Simulation summary

We ran r2SCAN+rVV10 on AuF₃Sn in P-1 and found that its formation energy is -2.1 eV per atom.

We ran r²SCAN on the (10-11) face of Pd₉TiV₂ in P-3m1 and found that its surface energy is 1.9 J/m².

When the (001) face of Al₂GeS in I-42d is calculated with r²SCAN, the surface energy is 1.0 J/m².

When the (010) face of Cr₂FeP₃ in Pnma is calculated with r²SCAN, the surface energy is 1.7 J/m².

When the (011) face of CoPd₅Si₃ in Amm2 (treated as non-magnetic) is calculated with GGA-PBEsol, the surface energy is 1.8 J/m².

We ran r²SCAN on Ca₃Ni₄ in P-6m2 (remark: the magnetic order is undecided) and found that its largest atomic moment is 0.34 μB, its magnetisation is 0.06 T, its size of the spin polarisation at Fermi level is 40 % and its lead of parallel spins over the best other order is 1 meV per magnetic atom.

When Ga₃S₄ in P2₁/c is calculated with r2SCAN+rVV10, the density is 3.52 g/cm³, the energy above competing phases is 54 meV/atom and the cohesive energy is 3.81 eV/atom.

We ran r2SCAN+U on cuprous ferrite in I4₁cd and found that its magnetic moment is 0.0 μB per atom. Experimentally, CuFeO2 (delafossite, rhombohedral, R-3m) has a saturation moment per atom of 1.25 μB (powder, in a saturating field, 8 K, pulsed-field magnetization).